DFT results

NaAuTe [F-43m] by GGA-PBEsol → frequency of the lowest Γ-point optical mode (negative values denote imaginary frequencies) 22.61 cm⁻¹
Nb2C [P-3m1] by OFR2 → volume per atom 13.9 Å³ per atom
corundum V2O3 [R-3c], +2% biaxial strain in the (11-20) plane by PBEsol+DMFT → calculated E_g 0.00 eV [observed: unstrained V2O3 (monoclinic, antiferromagnetic insulator, C2/c): band gap 0.75 eV (single crystal, optical conductivity)]
trigonal Cd2Be2SSe3 [#156] by r2SCAN meta-GGA → volume per atom 21.9 Å³ per atom